Simulation summary

We ran HSE06@PBE on Cd<sub>2</sub>InGaO<sub>5</sub> in P6<sub>3</sub>/mmc (+1.6% biaxial strain in the (10-10) plane) and found that its calculated min. direct gap is 1.504 eV. When L12 Pt<sub>3</sub>Sn in Pm-3m (at 4 GPa) is calculated with PBE, the atomic volume is 16.4 Å³ per atom. Experimentally, Pt3Sn (Pm-3m) at ambient pressure has a volume of 16.00 Å³/atom (diffraction). We ran RPBE on CdSbSnI in Pmmn and found that its N(E) within ~0.2 eV of E<sub>F</sub> is 0.376 states/eV per atom. We ran PBE on Ba<sub>2</sub>AgSb in Fm-3m (+3.38% shear strain between [110] and [001]) and found that its mean nearest-neighbour distance is 3.563 Å, its shortest Sb–neighbor distance in the first coordination shell is 3.576 Å and its longest Sb bond length in the first coordination shell is 3.674 Å.